HgSn4Se5 (space group R-3m) by GGA-PBEsol -> volume per atom 25.6 Å³ per atom
ScB4As5 (space group I-4) by GFN1-xTB (tight binding) -> volume per atom 13.5 Å³ per atom
HfTi3O8 (space group Cm), (100)-plane biaxial strain: +2% by GGA-PBEsol -> volume per atom 12.2 Å³ per atom
SrCaNi8Sn4 (space group I422), (110)-plane biaxial strain: +1.6% by PET-OMat-S (machine-learned potential) -> volume per atom 17.1 Å³ per atom
In2AlS4 (space group I-4) by r²SCAN -> volume per atom 25.8 Å³ per atom
MoWPt4 (space group C2/m), (100)-plane biaxial strain: +1.6% by PET-MAD-S 1.6 (machine-learned potential) -> volume per atom 15.5 Å³ per atom
CoAu2Sn2 (space group P3m1) by GGA-PBEsol -> volume per atom 19.0 Å³ per atom
FeCo2Ni9 (space group P4/mmm) by r²SCAN -> volume per atom 10.7 Å³ per atom
W3Se2Te4 (space group P3m1), under uniaxial strain of -1.6% in the [1-100] direction by rev-vdW-DF2 -> volume per atom 24.3 Å³ per atom
Ba2PbRu3O9 (space group R-3m) by r²SCAN -> volume per atom 13.5 Å³ per atom
TiPd2Au4 (space group C2/m) by r²SCAN -> volume per atom 16.4 Å³ per atom
SnGe3S4 (space group Pmmm), at 0.5 GPa by r²SCAN -> volume per atom 20.7 Å³ per atom
LiH3O2 (space group C2/m) by PET-OMat-S+D3(BJ) (machine-learned potential) -> volume per atom 7.4 Å³ per atom; vs expt.: volume 7.59 Å³/atom (diffraction)
Pd7Ag4 (space group C2/m) by GGA-PBEsol -> volume per atom 15.2 Å³ per atom
cubic perovskite potassium manganese chloride, under 2 GPa by GGA-PBEsol -> volume per atom 22.7 Å³ per atom
Al3In2As2Sb3 (space group Cm) by PET-OMat-S (machine-learned potential) -> volume per atom 29.8 Å³ per atom